Simulation summary

With PBE, we obtain for InCrO$_3$ (No. 33) (spins ferromagnetic) a largest local magnetic moment (spin contribution) of 2.403 μ_B. Measurements on InCrO3 (Pnma) find an ordered moment of 2.5 μB (for Cr, at 1.5 K, by neutron diffraction, on a polycrystal).

With GFN1-xTB (tight binding), we obtain for ordered In$_{0.4}$Ga$_{0.6}$N (No. 160) (-3.6% biaxial strain in the (0001) plane) an E$_{strained}$ − E$_{unstrained}$ of 21.23 meV atom⁻¹ and a half-trace of the in-plane stress tensor (compression negative) of -6.897 GPa.

With PET-OMat-S (machine-learned potential), we obtain for LiCuMn$_2$O$_4$ (No. 2) (-2.4% biaxial strain in the (001) plane) an E$_{strained}$ − E$_{unstrained}$ of 9.566 meV atom⁻¹ and a half-trace of the in-plane stress tensor (compression negative) of -5.365 GPa.

With PBE+D3(BJ), we obtain for WMoSSe3 (Pmn21) (+0.5% biaxial strain in the (010) plane) an atomic volume of 19.3 A^3/atom.